compound, space group, system, measured, theory, remark, result
ScInSi₂O₇, "C2, No. 5", -, -, optB88-vdW, -, hole mass (harmonic mean over directions) 2.268 m_e
KGeAsBr₂, "P6̄m2, No. 187", external pressure of 1.5 GPa, -, PBE, -, density of states within about 0.2 eV of the Fermi level 1.206 states/eV per atom
orthorhombic CrVO4, Cmcm, -, -, PBEsol, doubtful: it includes the strain energy of another functional's geometry, formation energy -2.4 eV per atom
TiMoN₂, "P6̄m2, No. 187", "biaxial ε∥ = +1.6%, (0001) plane", -, CHGNet 0.3.0 (machine-learned potential), -, volume 10 Å³ per atom
RbLaSn₂O₆, "P4/mmm, No. 123", "biaxial ε∥ = +1.5%, (100) plane", -, PBEsol, -, calculated band gap 1.1 eV
RbMn2F6, Imma, -, -, r2SCAN, -, net magnetic moment 1.0 μB per atom
CoAs, P63/mmc, -, CoAs (Cmcm): volume 13.43 Å³/atom (diffraction), PBE, -, volume 14 Å³ per atom
AuCu3Sn4, Pmma, -, -, PBEsol, -, volume 19 Å³ per atom
Y₂CrMnO₆, "P6̄m2, No. 187", -, -, MACE-MPA-0 (machine-learned potential), without LO-TO splitting, highest zone-center phonon frequency 704 cm⁻¹
Sc3InN4, Cmmm, -, -, GW (G₀W₀@PBE), -, calculated band gap 1.7 eV
TiNbCl₆, "Fm3̄m, No. 225", external pressure of 4 GPa, -, WC, -, density of states within about 0.2 eV of the Fermi level 0.537 states/eV per atom
InB₂N₃, "P6₃/mcm, No. 193", -, -, LDA, -, hole mass (harmonic mean over directions) 1.024 m_e
ReFePt₂, "Pmmm, No. 47", -, -, PBE, not the ground state, calculated band gap 0.0 eV
TiMo₃CN₃, "P3m1, No. 156", "(0001) biaxial strain, ε∥ = +1.6%, ε⊥ = 0", -, LAK, -, density of states within about 0.2 eV of the Fermi level 0.337 states/eV per atom
IrCoSi₄, "R3̄m, No. 166", external pressure of 2 GPa, -, PBEsol, -, volume 14 Å³ per atom
CaCl₂, -, "freestanding sheet, under an in-plane biaxial strain of +1.2%", -, GLLB-SC, -, calculated smallest direct gap 10.33 eV
NiAu, "R3̄m, No. 166", -, -, PBEsol, -, density 15.24 g/cm³; mean distance to the nearest neighbour 2.645 Å; lattice constant a 2.761 Å; lattice constant c 12.66 Å; mean distance from the Ni site to its 12 nearest neighbours 2.703 Å
rocksalt PbSe, -, "(111) biaxial strain, ε∥ = +1%, ε⊥ = 0", -, LDA, -, "energy relative to the unstrained cell 1.961 meV/atom; mean in-plane stress, positive in tension 1.230 GPa"
ordered Si₀.₃₇₅Ge₀.₆₂₅, "Cm, No. 8", "biaxial ε∥ = +0.5%, (001) plane", -, LDA, -, volume 21 Å³ per atom
NbWAsP₃, "Cm, No. 8", "biaxial ε∥ = +2.4%, (001) plane", -, r2SCAN, -, density of states within about 0.2 eV of the Fermi level 0.422 states/eV per atom
Sn₃Hf₃P₅N₃, "P6̄, No. 174", -, -, MACE-MPA-0 (machine-learned potential), -, elastic constant C44 18.25 GPa
NaAgCl₂, "R3m, No. 160", -, -, PBEsol, -, calculated band gap 1.9 eV
Ga₇N₃As₃Sb, "R3m, No. 160", -, -, MACE-MPA-0 (machine-learned potential), -, elastic constant C44 26.29 GPa
GaAl₅P₃As₃, "P3m1, No. 156", "biaxial ε∥ = +2%, (0001) plane", -, PBEsol, -, "hole mass (harmonic mean over directions) 0.265 m_e; energy relative to the unstrained cell 8.942 meV/atom; mean in-plane stress, positive in tension 3.229 GPa"
beta-Cu₂As₂O₇, -, -, "Cu2As2O7 (C2/c): volume 12.40 Å³/atom (293 K, diffraction)", PBE, -, volume 13 Å³ per atom
MnFe₅, "P2/m, No. 10", "biaxial ε∥ = +0.5%, (010) plane", -, PBEsol, -, volume 11 Å³ per atom
HfW₄C₅, "P6̄m2, No. 187", -, -, PBE, -, volume 11 Å³ per atom
ordered SnGe₀.₅Si₁.₅N₄, "Pm, No. 6", "biaxial ε∥ = -1%, (010) plane", -, PBE, -, volume 13 Å³ per atom
YTi4Cu3O12, Im-3, -, -, CHGNet 0.3.0 (machine-learned potential), -, volume 10 Å³ per atom
TaMoCN, "P3m1, No. 156", sheared by +3.6% between the [0001] and [11̄00] axes, -, revTPSS, -, calculated band gap 0.0 eV
B2 ScAl, -, -, -, RPBE, -, elastic constant C44 84.84 GPa; Poisson's ratio (Hill average) 0.270
2H-SnS₂, "P3̄m1, No. 164", -3.6% axial strain in the [11̄00] direction, "unstrained SnS2 (P-3m1): band gap 2.28 eV (single crystal, XPS and inverse photoemission)", PBE+D3(BJ), -, calculated band gap 1.1 eV